First-principles data

formula  symmetry  measured  method  remark  ΔH_f [eV/atom]
Mg3S2Se  Immm  -  HSE06  doubtful: it includes the strain energy of another functional's geometry  -1.5
CuGeBi  P3m1  -  PET-OMat-S (machine-learned potential)  -  0.2
Na2CdZrO4  I-4  -  PBEsol  -  -2.1
TaPd₄  I4/m  -  HSE06  -  -0.5
ScSbSe₃  P2₁/m  -  LDA  doubtful: it relaxed to a cell whose proportions differ from the given one's by over 8%  -1.0
In4GaAsSb4  R3m  -  PET-MAD-S 1.6 (machine-learned potential)  -  -0.2
CaB₂SiO₆  R-3  -  RPA@r2SCAN  -  -2.9
Zr₃VN₂  Amm2  -  r²SCAN  -  -1.2
Mg3PBr3  Pm-3m  -  PET-OMAD-S (machine-learned potential)  -  -1.2
Ti₄RuAlC₂  P-6m2  -  PET-OMat-S (machine-learned potential)  -  -0.7
CsMgAgTe₂  I-4m2  -  LDA  -  -0.8
ordered Mg₁.₅Zn₀.₅CuSi  P3m1  -  PET-OMat-S (machine-learned potential)  -  0.0
hafnium silicate  I-4m2  HfSiO4 (I41/amd): formation enthalpy = -2050 kJ/mol, or -3.542 eV/atom (powder, 298 K, drop solution calorimetry)  PBEsol  doubtful: two programs disagree under PBEsol  -3.1
Cs2MgZnSTe2  Cm  -  LDA  doubtful: it includes the strain energy of another functional's geometry  -1.0
Bi₂InSbSe₆  Pm  -  HSE06  -  -0.4
ordered Zn₀.₂₅Cd₀.₇₅Te  Pmm2  -  r²SCAN  -  -0.6
WTiRh6  P-6m2  -  r²SCAN  -  -0.5
Pd₂AgSn  Fm-3m  -  r2SCAN+rVV10  -  -0.4
ordered Hg₀.₄Zn₀.₆S₀.₄Te₀.₆  R3m  -  PBEsol  -  -0.3
MgYNiCu  F-43m  -  PBEsol  -  -0.2
Hf₃Rh₆Zn₂Ga  Immm  -  vdW-DF-cx  doubtful: it includes the strain energy of another functional's geometry  -0.9
hexagonal Gd2O2S  P-3m1  formation enthalpy = -1744 kJ/mol (powder, average of compiled experimental values)  HSE06  -  -3.3
ordered AgSn₀.₅Ge₀.₅Br₃  R3  -  r2SCAN+SOC  -  -0.7
TiZrMoSi₆  P2  -  LDA  doubtful: it includes the strain energy of another functional's geometry  -0.6
Nb₅Sn  Cmmm  -  PET-OMAD-S (machine-learned potential)  -  -0.1
BaAg₂Sn₃  P6/mmm  -  r²SCAN  -  -0.3
Y₂PtAg  P4/mmm  -  PET-OMat-S (machine-learned potential)  -  -0.8
Cd₅ZnS₂Te₄  P3m1  -  r2SCAN+SOC  -  -0.6
ordered Ba₀.₂₅Sr₀.₇₅O₂  Immm  -  PBEsol  -  -2.0
MgZn₂O₃  Immm  -  LAK  doubtful: it includes the strain energy of another functional's geometry  -2.1
MoTiSiC₃  P3m1  -  HSE06  -  0.1
Tl₂ZnF₄  I4/mmm  -  rev-vdW-DF2  -  -2.1